Simulation summary

Task: estimate the HSE result for ZnGaAsS (R3m).
Answer: high-frequency dielectric constant 7.50, RI 2.74, linear birefringence 0.117, normal-incidence reflectance below the band gap 0.216 and electronic polarizability 13.9 Å³ per formula unit

Task: estimate the r²SCAN and r²SCAN+rVV10 result for HgP2 (P-3m1).
Answer: high-frequency dielectric constant 18.6, lattice contribution to the permittivity ε_latt 0.45, RI 4.31, linear birefringence 1.067, normal-incidence reflectance below the band gap 0.389 and electronic polarizability 14.0 Å³ per formula unit

Task: estimate the r²SCAN result for AgZnRhF₆ (P3̄1c).
Answer: high-frequency dielectric constant 2.99, lattice contribution to the permittivity ε_latt 3.12, RI 1.73, linear birefringence 0.058, normal-incidence reflectance below the band gap 0.071 and electronic polarizability 12.0 Å³ per formula unit

Task: estimate the r²SCAN result for LiPN2 (I-42d).
Answer: high-frequency dielectric constant 3.99, lattice contribution to the permittivity ε_latt 4.74, RI 2.00, linear birefringence 0.046, normal-incidence reflectance below the band gap 0.111 and electronic polarizability 4.43 Å³ per formula unit

Task: estimate the HSE result for CsAs₄F₁₃ (I4̄).
Answer: high-frequency dielectric constant 2.22, RI 1.49, linear birefringence 0.020, normal-incidence reflectance below the band gap 0.039 and electronic polarizability 21.1 Å³ per formula unit

Q: What does HSE give for Zn₂FeSbO₆ (R3)?
A: The high-frequency dielectric constant is 4.48, the RI is 2.12, the linear birefringence is 0.031, the normal-incidence reflectance below the band gap is 0.128 and the electronic polarizability is 13.6 Å³ per formula unit.

Task: estimate the r²SCAN result for LaBN2 (P-1).
Answer: high-frequency dielectric constant 6.25, lattice contribution to the permittivity ε_latt 14.5, RI 2.50, linear birefringence 0.194, normal-incidence reflectance below the band gap 0.184 and electronic polarizability 7.76 Å³ per formula unit

Task: estimate the HSE result for MgRh₂Se₄ (Fd3̄m).
Answer: high-frequency dielectric constant 10.5, RI 3.24, linear birefringence 0.000, normal-incidence reflectance below the band gap 0.279 and electronic polarizability 27.1 Å³ per formula unit

Q: What does r²SCAN give for Hg₃AsS₄Cl (P6₃mc)?
A: The high-frequency dielectric constant is 6.55, the lattice contribution to the permittivity ε_latt is 10.2, the RI is 2.56, the linear birefringence is 0.562, the normal-incidence reflectance below the band gap is 0.192 and the electronic polarizability is 35.1 Å³ per formula unit.

Task: estimate the r²SCAN result for SrGeOS₂ (P2₁2₁2₁).
Answer: high-frequency dielectric constant 3.92, lattice contribution to the permittivity ε_latt 5.38, RI 1.98, linear birefringence 0.128, normal-incidence reflectance below the band gap 0.108 and electronic polarizability 13.6 Å³ per formula unit

Q: What does HSE give for Tl₂SiSe₃ (P1̄)?
A: The high-frequency dielectric constant is 7.28, the RI is 2.70, the linear birefringence is 0.276, the normal-incidence reflectance below the band gap is 0.211 and the electronic polarizability is 27.7 Å³ per formula unit.

Q: What does HSE give for hexagonal LaBr₃ (P6₃/m)?
A: The high-frequency dielectric constant is 4.06, the RI is 2.01, the linear birefringence is 0.080, the normal-incidence reflectance below the band gap is 0.113 and the electronic polarizability is 14.9 Å³ per formula unit.
Experimentally, LaBr3 (P63/m) has a refractive index of 2.05 (Ce-doped).

Q: What does HSE give for NH₄Fe(HCO₂)Cl₂ (C2/c)?
A: The high-frequency dielectric constant is 2.68, the RI is 1.64, the linear birefringence is 0.147, the normal-incidence reflectance below the band gap is 0.058 and the electronic polarizability is 12.2 Å³ per formula unit.

Task: estimate the r²SCAN result for SrLa4ON4 (I4/m) (remark: has imaginary modes).
Answer: high-frequency dielectric constant 8.00, RI 2.83, linear birefringence 0.139, normal-incidence reflectance below the band gap 0.228, electronic polarizability 30.8 Å³ per formula unit and highest LO frequency of the IR-active modes 477 cm-1

Task: estimate the HSE result for MnFeO(BO₃) (Pnma).
Answer: high-frequency dielectric constant 4.43, RI 2.10, linear birefringence 0.051, normal-incidence reflectance below the band gap 0.127 and electronic polarizability 9.07 Å³ per formula unit

Task: estimate the HSE result for V₂O₅ (C2/m).
Answer: high-frequency dielectric constant 4.76, RI 2.18, linear birefringence 0.397, normal-incidence reflectance below the band gap 0.138 and electronic polarizability 11.5 Å³ per formula unit
When V2O5 (Pmmn) is measured, the electronic permittivity is 4 and the refractive index is 2.42.

Task: estimate the HSE result for orthorhombic Ag₂CrO₄.
Answer: high-frequency dielectric constant 5.11, RI 2.26, linear birefringence 0.075, normal-incidence reflectance below the band gap 0.149 and electronic polarizability 13.2 Å³ per formula unit

Task: estimate the r²SCAN result for SrTa₂V₂O₁₁ (Cm) (remark: has imaginary modes).
Answer: high-frequency dielectric constant 4.17, RI 2.04, linear birefringence 0.137, normal-incidence reflectance below the band gap 0.117, electronic polarizability 29.1 Å³ per formula unit and highest LO frequency of the IR-active modes 1045 cm-1

Q: What does r²SCAN and r²SCAN+rVV10 give for zinc-blende GaSb (F-43m)?
A: The high-frequency dielectric constant is 15.2, the lattice contribution to the permittivity ε_latt is 1.09, the RI is 3.90, the linear birefringence is 0.000, the normal-incidence reflectance below the band gap is 0.350 and the electronic polarizability is 11.2 Å³ per formula unit.
Experiment gives GaSb (F-43m) an electronic permittivity of 14.44 (300 K, reflectance and oscillator fit) and a refractive index of 3.9.

Task: estimate the HSE result for BaLaCuS3 (Pnma).
Answer: high-frequency dielectric constant 6.07, RI 2.46, linear birefringence 0.045, normal-incidence reflectance below the band gap 0.179 and electronic polarizability 21.4 Å³ per formula unit

Q: What does r²SCAN and r²SCAN+rVV10 give for ZnIn₂Te₄ (P4̄2m)?
A: The high-frequency dielectric constant is 8.79, the lattice contribution to the permittivity ε_latt is 3.12, the RI is 2.96, the linear birefringence is 0.022, the normal-incidence reflectance below the band gap is 0.246 and the electronic polarizability is 40.4 Å³ per formula unit.

Task: estimate the HSE result for Li₂ZnGeO₄ (Pc).
Answer: high-frequency dielectric constant 2.96, RI 1.72, linear birefringence 0.026, normal-incidence reflectance below the band gap 0.070 and electronic polarizability 8.13 Å³ per formula unit

Task: estimate the r²SCAN result for AlVO4 (C2221) (remark: has imaginary modes).
Answer: high-frequency dielectric constant 2.45, RI 1.57, linear birefringence 0.000, normal-incidence reflectance below the band gap 0.049, electronic polarizability 9.70 Å³ per formula unit and highest LO frequency of the IR-active modes 1084 cm-1

Task: estimate the r²SCAN and r²SCAN+rVV10 result for MoSe₂ (P6̄m2).
Answer: high-frequency dielectric constant 11.2, lattice contribution to the permittivity ε_latt 0.26, RI 3.35, linear birefringence 1.666, normal-incidence reflectance below the band gap 0.291 and electronic polarizability 12.5 Å³ per formula unit
When MoSe2 (2H, P63/mmc) is measured, the electronic permittivity is 17.1 (in the basal plane, infrared reflectivity) and the refractive index is 4.83 (at 750 nm, Kramers-Kronig reflectivity). When MoSe2 (layered, uniaxial, P63/mmc) is measured, the size of the birefringence is 1.44 (at 1550 nm, optically negative, spectroscopic ellipsometry).

Q: What does r²SCAN give for Ba₂SrZr₂O₇ (I4/mmm) (remark: has imaginary modes)?
A: The high-frequency dielectric constant is 4.18, the RI is 2.04, the linear birefringence is 0.017, the normal-incidence reflectance below the band gap is 0.118, the electronic polarizability is 23.3 Å³ per formula unit and the highest LO frequency of the IR-active modes is 763 cm-1.

Task: estimate the r²SCAN result for La(SeO4)F (C2/m).
Answer: high-frequency dielectric constant 2.76, lattice contribution to the permittivity ε_latt 5.22, RI 1.66, linear birefringence 0.042, normal-incidence reflectance below the band gap 0.062 and electronic polarizability 10.5 Å³ per formula unit

Task: estimate the HSE result for CoMnS₂ (P4̄m2).
Answer: high-frequency dielectric constant 6.62, RI 2.57, linear birefringence 0.662, normal-incidence reflectance below the band gap 0.194 and electronic polarizability 11.8 Å³ per formula unit

Task: estimate the r²SCAN result for Ca₄ZrTi₃Si₄O₂₀ (P1̄).
Answer: high-frequency dielectric constant 3.91, lattice contribution to the permittivity ε_latt 23.2, RI 1.98, linear birefringence 0.173, normal-incidence reflectance below the band gap 0.108 and electronic polarizability 44.4 Å³ per formula unit

Task: estimate the r²SCAN and r²SCAN+rVV10 result for GaS2 (P-1).
Answer: high-frequency dielectric constant 5.37, lattice contribution to the permittivity ε_latt 3.19, RI 2.32, linear birefringence 0.367, normal-incidence reflectance below the band gap 0.158 and electronic polarizability 9.43 Å³ per formula unit

Task: estimate the HSE result for YPSe₂S₂ (P1̄).
Answer: high-frequency dielectric constant 5.38, RI 2.32, linear birefringence 0.271, normal-incidence reflectance below the band gap 0.158 and electronic polarizability 21.1 Å³ per formula unit

Q: What does r²SCAN+U and HSE06 give for MgNi₂F₆ (P3̄1m)?
A: The high-frequency dielectric constant is 2.26, the lattice contribution to the permittivity ε_latt is 2.99, the RI is 1.50, the linear birefringence is 0.047, the normal-incidence reflectance below the band gap is 0.041 and the electronic polarizability is 6.91 Å³ per formula unit.

Q: What does HSE give for HfTiO₄ (P1̄)?
A: The high-frequency dielectric constant is 4.89, the RI is 2.21, the linear birefringence is 0.117, the normal-incidence reflectance below the band gap is 0.142 and the electronic polarizability is 8.77 Å³ per formula unit.
Measurements on HfTiO4 (orthorhombic, Pbcn) find a refractive index of 2.08 (film, at 550 nm, as deposited, XPS Hf:Ti 0.48:0.52).